Simulation summary

At the r²SCAN+rVV10 level, stannite-type FeCu2GeSe4 (in the Cu2FeSnSe4 lattice) shows a max. atomic spin moment ms of 3.353 μ_B.
According to r²SCAN, Na3LiFe4O8 (space group P1) has a max. atomic spin moment ms of 3.542 μ_B.
According to GGA-PBE, In6MoTa (space group P4/mmm) ((100) biaxial strain, ε = +0.5%) has a max. atomic spin moment ms of 0.966 μ_B, an elastic strain energy of 0.462 meV atom⁻¹ and an average in-plane stress (tensile positive) of 0.688 GPa.
According to r²SCAN, a two-dimensional (2D) nanosheet of CoCl2 (+2% uniaxial strain along the shortest lattice vector) has a max. atomic spin moment ms of 2.634 μ_B.
According to HSEsol, a two-dimensional (2D) nanosheet of CrAsSe4 (-3% in-plane biaxial strain) (remark: doubtful: the k-mesh, or the interpolation on it, may be too coarse) has a max. atomic spin moment ms of 2.934 μ_B.
Experimentally, Ba2NiWO6 (Fm-3m) has an ordered moment of 2.3 μB (perovskite, for Ni, neutron diffraction). At the PBE0 level, Ba2NiWO6 (space group Fm-3m) shows a max. atomic spin moment ms of 1.755 μ_B.
At the GGA-PBE level, Sn6Fe2MnLu3 (space group Cmmm) shows a max. atomic spin moment ms of 2.970 μ_B.
According to HSEsol, Co3GeSnS2 (space group R-3m) ((0001) biaxial strain, ε = -1.5%) has a max. atomic spin moment ms of 0.500 μ_B.
Measurements on CoBa3Sb2O9 (P63/mmc) find an ordered moment of 1.35 μB (6-layer polytype, for Co, 2.3 K, powder neutron diffraction). According to PBE+U, 6H-perovskite CoBa3Sb2O9 has a max. atomic spin moment ms of 2.740 μ_B.
Measurements on AgCrSe2 (layered R3m, ordered Ag) find an ordered moment of 2.58 μB (for Cr, 1.5 K, neutron powder diffraction). According to WC, AgCrSe2 (space group R3m) (spins alternating (10-11) planes) has a max. atomic spin moment ms of 2.629 μ_B.
At the r²SCAN level, Cs2MnCo2O4 (space group Cc) shows a max. atomic spin moment ms of 4.380 μ_B.
At the r²SCAN level, VTi3O8 (space group P-4m2) (uniaxial [001] strain of +3%) shows a max. atomic spin moment ms of 1.059 μ_B.
At the r²SCAN level, BaSrCoF6 (space group Aea2) shows a max. atomic spin moment ms of 2.750 μ_B.
At the r²SCAN level, V2YSrO6 (space group Pmn2_1) shows a max. atomic spin moment ms of 1.410 μ_B.
According to r²SCAN+rVV10, MnZnF4 (space group P4/mmm) has a max. atomic spin moment ms of 4.389 μ_B.
According to r²SCAN, V9CrO15F5 (space group Amm2) has a max. atomic spin moment ms of 2.960 μ_B.